First-principles data

At the DFT-PBEsol level, ordered In0.5Sc0.5N (I-42d) shows a theoretical band gap of 1.76 eV.

At the HSE06@PBE level, NaInO2 (R-3m) (at 5 GPa) shows a theoretical band gap of 3.54 eV. In experiments on NaInO2 (rhombohedral delafossite, R-3m) at ambient pressure, the band gap is 3.9 eV (powder, diffuse reflectance spectroscopy).

According to PBE0@PBE, PbSSeZn (P3m1) (-1.5% uniaxial strain along [1-100]) (remark: doubtful: the step to a band edge, which was taken from another method's bands, may not hold here) has a theoretical band gap of 1.19 eV.

According to HSE06@PBE, M'-type yttrium tantalate (started as Pc) has a theoretical band gap of 5.93 eV. In experiments on YTaO4 (P2/c), the optical gap is 5.1 eV (at an unstated temperature, from absorption and luminescence, on a powder).

According to optB88-vdW, BaO2Sn (P4mm) (on the lattice of PbSnO2) has a theoretical band gap of 1.29 eV.

At the GW (G₀W₀@PBE) level, w-boron nitride (-0.75% biaxial strain in the (0001) plane) shows a theoretical band gap of 6.65 eV. Experimentally, unstrained BN (hexagonal, P63/mmc) has a band gap of 5.9 eV (direct).

According to DFT-PBE, ordered Cd0.25Mg0.25Zn0.5Se (P-42m) (+2.4% biaxial strain in the (110) plane) has a theoretical band gap of 0.98 eV.

According to DFT-PBEsol, bismuth oxyselenide (I4/mmm) (+3% uniaxial strain along [001]) has a theoretical band gap of 0.51 eV.

At the HSEsol level, Sc2InGaO6 (R3) shows a theoretical band gap of 5.38 eV.

At the HSE03 level, Lu2NbO8V (I-4) shows a theoretical band gap of 4.06 eV.

According to DFT-HSE06, ordered YSc0.5Al0.5N2 (R-3m) (+1.5% biaxial strain in the (10-10) plane, other dimensions held) has a theoretical band gap of 1.35 eV.

At the HSE06@PBE level, SiGe5N8 (Pm) (+2.4% biaxial strain in the (001) plane) shows a theoretical band gap of 3.43 eV.

At the PBE+SOC level, VNbN2 (P3m1) (at 3 GPa) shows a theoretical band gap of 0.00 eV.

According to DFT-r2SCAN, CdCl2-type NiCl2 (R-3m) has a theoretical band gap of 2.21 eV. In experiments on it, the band gap is 4.7 eV (single crystal, 100 K, photoconductivity).

At the DFT (LDA) level, ClNV (Cmmm) shows a theoretical band gap of 0.00 eV.

At the rSCAN level, Ge2PbSi (P-4m2) (+3% shear strain between [100] and [001]) shows a theoretical band gap of 0.00 eV.

At the DFT-HSE06 level, molybdenum sulfide selenide (P-3m1) (+2.4% biaxial strain in the (0001) plane) (remark: doubtful: the step to a band edge, which was taken from another method's bands, may not hold here) shows a theoretical band gap of 0.99 eV. In experiments on MoSeS (P3m1), the optical gap is 1.78 eV (film, 1 layer, 0 K, photoluminescence of the neutral exciton).

According to LDA (VWN), a freestanding sheet of germanium diselenide has a theoretical band gap of 0.00 eV.

At the GLLB-SC level, a sheet of WMoO6 shows a theoretical band gap of 2.76 eV.

At the DFT-PBEsol level, GeIrPtSi (Pm) shows a theoretical band gap of 0.00 eV.

According to DFT-HSE06, cesium silver antimony iodide (P4/mmm) (at 6 GPa) has a theoretical band gap of 0.00 eV.

At the r²SCAN0 level, lanthanum niobate (P-4m2) (on the lattice of LuNbO4) shows a theoretical band gap of 3.44 eV. In experiments on LaNbO4 (C2/c), the optical gap is 4.35 eV (from a fit that allows for excitons, at an unstated temperature, by diffuse reflectance, on a powder).

At the B3LYP level, Sr2HfGeO6 (Fm-3m) shows a theoretical band gap of 6.83 eV.

According to DFT-HSE06, CdGa2O6Zn2 (R3m) (on the lattice of CdZn2In2O6) has a theoretical band gap of 1.77 eV.